Compound	Space group	System	Functional	Remark	Result	lab value
delafossite AgInO2	R-3m	at 8 GPa	SCAN	-	mean atomic volume 13.9 Å^3/atom	AgInO2 (R-3m) at ambient pressure: volume 14.63 Å³/atom (diffraction)
trigonal Ga3 N1 P2	No. 156	-	DFT-PBEsol	without LO-TO splitting	highest Γ-point phonon frequency 570 1/cm	-
rock-salt SrO	Fm-3m	at 12 GPa	PET-OMAD-S (machine-learned potential)	-	GH 61.41 GPa; polycrystalline Young's modulus (Hill) 159.2 GPa; elastic modulus C11 277.7 GPa; elastic modulus C12 56.29 GPa; elastic modulus C44 40.48 GPa; Poisson's ratio νH in the Hill approximation 0.296	SrO (Fm-3m) at ambient pressure: shear modulus 60.7 GPa (240 K, Hill average of single-crystal elastic constants), C11 173 GPa, C44 58 GPa, Poisson's ratio 0.235 (isotropic average of measured elastic constants); SrO (cubic, Fm-3m) at ambient pressure: Young's modulus 143 GPa (polycrystal, 293 K, isotropic average from single-crystal data); SrO (rock salt, Fm-3m) at ambient pressure: C12 43.5 GPa (single crystal)
CsCl-type ZrRu	-	-	PET-OMAD-S (machine-learned potential)	without LO-TO splitting	highest Γ-point phonon frequency 181 1/cm	-
tetragonal Al2 Ru1 Ta1	No. 119	-	SevenNet-0 (machine-learned potential)	without LO-TO splitting	highest Γ-point phonon frequency 298 1/cm	-
half-Heusler LiCdP	F-43m	-	WC	without LO-TO splitting	highest Γ-point phonon frequency 297 1/cm	-
trigonal Al2 As3 Ga1	No. 156	-	GW (G0W0 from PBE)	-	computed VBM–CBM gap 1.86 eV	-
Mg2HgSeTe2	I-4m2	-	PET-OMAD-S (machine-learned potential)	without LO-TO splitting	highest Γ-point phonon frequency 271 1/cm	-
B2 ScAg	No. 221	+3% uniaxial strain along [001]	DFT-PBEsol	-	calculated density 6.534 g cm⁻³; mean nearest-neighbor separation 2.934 angstrom; min. Sc–1NN distance 2.934 angstrom; maximum first-shell Sc–neighbour separation r_max 2.934 angstrom; average strain perpendicular to the loading direction -1.256 %	-
cubic Nb1 Ta1	No. 221	-	DFT-PBEsol	-	DOS near EF (about ±0.2 eV) 1.447 states/eV per atom; mean magnitude of the group velocity on the Fermi surface 5.438 10⁵ m/s; GH 51.51 GPa; polycrystalline Young's modulus (Hill) 142.0 GPa; elastic modulus C11 273.4 GPa; elastic modulus C12 155.2 GPa	-
antifluorite Mg2Sn	No. 225	+1% biaxial strain in the (001) plane	PET-OMat-S (machine-learned potential)	without LO-TO splitting	highest Γ-point phonon frequency 208 1/cm	unstrained Mg2Sn (antifluorite, Fm-3m): highest zone-centre phonon 221 cm⁻¹ (ceramic, 300 K, Raman spectroscopy)
lithium niobite (LiNbO2)	-	at 16 GPa	DFT-PBEsol	without LO-TO splitting	highest Γ-point phonon frequency 756 1/cm	-